Simulation summary

1. tetragonal Sr3Sc2O6 in I4/mmm, [100]–[001] shear strain: +4.5%: HSE06 calculated E_gap 4.0 eV
2. trigonal Sr3ZnTaNbO9 in P3m1: DD-PBE0 calculated E_gap 5.1 eV
3. rhombohedral Rb2KAu3Bi2 in R-3m, [0001]–[11-20] shear strain: +4.5%: WC calculated E_gap 1.0 eV
4. rhombohedral rhenium hexafluoride in R-3: HSE06+D3(BJ) calculated E_gap 1.8 eV
5. monoclinic C5H4N2O2 in P2_1/m: HSE06+D3(BJ) calculated E_gap 4.4 eV
6. monoclinic ordered Sc0.75Al0.25N in P2_1/m: HSE06 calculated E_gap 1.3 eV
7. tetragonal PtMn in P4/mmm, +0.75% uniaxial strain parallel to [100]: HSE06 calculated E_gap 0.0 eV [lab value: unstrained PtMn (P4/mmm): band gap 0 eV (metallic, no gap)]
8. rhombohedral Rh3Li2 in R-3m: r2SCAN calculated E_gap 0.0 eV
9. monoclinic BiAs7S12 in Pm, biaxially strained by +0.8% in the (010) plane: B3PW91 calculated E_gap 2.0 eV
10. HfZrSn2Se2Te6 in Pm, on the lattice of HfZrTi2Se2Te6: HSE06 calculated E_gap 0.0 eV
11. triclinic CaTiSiGeO7 in P1: DD-PBE0 calculated E_gap 5.7 eV
12. tetragonal Sr4GeTeSe4 in I4/m, same cell size and shape as Ca4GeTeSe4: HSE06 calculated E_gap 1.9 eV
13. trigonal CsGeBiI6 in P312: HSE06 calculated E_gap 3.1 eV
14. tetragonal Cu4Si in I4/m, -1% uniaxial strain parallel to [110]: HSE06 calculated E_gap 0.0 eV
15. orthorhombic MnFe2Al3 in Cmmm, at 8 GPa: PBEsol calculated E_gap 0.0 eV
16. monoclinic NaHg2GaSe3S in Cm: HSE06 calculated E_gap 1.2 eV
17. monoclinic Cr8Al in C2/m: TM calculated E_gap 0.0 eV
18. monoclinic TeSeO4 in C2: TM calculated E_gap 2.1 eV
19. tetragonal K2I3BrF2 in I4mm: WC calculated E_gap 0.7 eV
20. trigonal Na2Nb2Se3O in P3m1: HSE06 calculated E_gap 1.1 eV
21. orthorhombic antimony trihydride in Ama2: sX-LDA (remark: doubtful: it relaxed to a cell whose proportions differ from the given one's by over 8%) calculated E_gap 2.6 eV
22. trigonal NbW2Se2Te4 in P3m1: r2SCAN calculated E_gap 0.0 eV
23. B1 magnesium sulfide: GW (G₀W₀@PBE) calculated E_gap 4.3 eV
24. rhombohedral CrAs2Se6 in R3, under biaxial strain of +2.4% in the (0001) plane, other dimensions fixed: HSE06 calculated E_gap 0.0 eV
25. orthorhombic K2CuAgHf2S6 in Amm2: r2SCAN calculated E_gap 1.1 eV
26. CrTe3 in P21/m: HSE06 calculated E_gap 0.0 eV [lab value: CrTe3 (P21/c): band gap 0.9 eV (monolayer, film, approximate, MBE-grown)]
27. orthorhombic Pd2Se3 in Cmcm: HSE06 calculated E_gap 1.0 eV
28. rhombohedral SrB2MnO6 in R-3, ↑↑ spin arrangement: HSE06 calculated E_gap 3.7 eV
29. tetragonal Sc2Sn in P4/nmm: HSE03 calculated E_gap 0.0 eV
30. cubic barium hexafluorostannate in Fm-3m, under biaxial strain of +1.6% in the (111) plane, other dimensions fixed: MS0 calculated E_gap 6.5 eV
31. rhombohedral CdInPS in R3m: LDA calculated E_gap 0.6 eV
32. Pt5AlGe in P4/mmm: HSE06 calculated E_gap 0.0 eV